Calculated properties

According to r²SCAN, ScCl₃ (Immm, no. 71) has a volume per atom of 26.1 Å^3/atom. When ScCl3 (R-3) is measured, the volume is 26.11 Å³/atom (293 K, diffraction).
At the r²SCAN level, YCo₂B₂ (I4/mmm, no. 139) shows a calculated density of 6.45 g/cm^3, a signed distance to the hull of all other phases (positive above) of -48 meV atom⁻¹, a crystal binding energy relative to isolated atoms of 5.72 eV/atom and a DOS(E_F) of 0.30 per eV per atom.
At the r²SCAN level, RbCr3As3 (P21/m) shows a formation energy of -0.31 eV/atom.
According to r2SCAN+rVV10, Rb₄O(CN₂) (C2/m, no. 12) has a calculated density of 3.31 g/cm^3, a signed distance to the hull of all other phases (positive above) of 53 meV atom⁻¹ and a crystal binding energy relative to isolated atoms of 3.68 eV/atom.